optB86b-vdW gives CdI2-type MnI2 (remark: in its own antiferromagnetic order) a net spin moment of 0.0 μB/atom.
MS2 gives cubic zinc sulfide (ZnS2) [Pa-3, cubic] an average volume per atom of 17 Å3/atom.
BEEF-vdW predicts that orthorhombic barium gadolinium indium telluride (Ba2GdInTe5) [Cmc2_1, orthorhombic] has a formation enthalpy of -1.4 eV atom⁻¹.
mBJ gives half-Heusler NiHoSb (on the r2SCAN structure) (remark: 4f levels left out) a theoretical band-gap energy of 0.3 eV. Experiment gives it a band gap of 0.15 eV (thermal activation gap).
BLYP predicts that NaCl-type CaTe has an average volume per atom of 34 Å3/atom. When it is measured, the volume is 31.93 Å³/atom (diffraction).
RPBE predicts that clinopyroxene CrLiGe2O6 [P2_1/c, monoclinic] has a shear modulus (isotropic average) of 53.9 GPa, an orientation-averaged Young's modulus of 134 GPa, an isotropic Poisson ratio ν of 0.243, an elastic stiffness c11 of 170 GPa, an elastic stiffness c12 of 67.9 GPa and an elastic stiffness c13 of 51.8 GPa.
PBEsol gives cubic Nb3Ir intermetallic [Pm-3n, cubic] a longitudinal acoustic velocity (vL) of 5.73 km s⁻¹, a S-wave velocity VS of 3.04 km s⁻¹ and a ΘD of 392 K. As measured, Nb3Ir (Pm-3n) has a Debye temperature of 409 K (A15).
revTPSS predicts that hcp Sc [P6_3/mmc, hexagonal] has an average volume per atom of 24 Å3/atom. As measured, it has a volume of 24.81 Å³/atom (diffraction).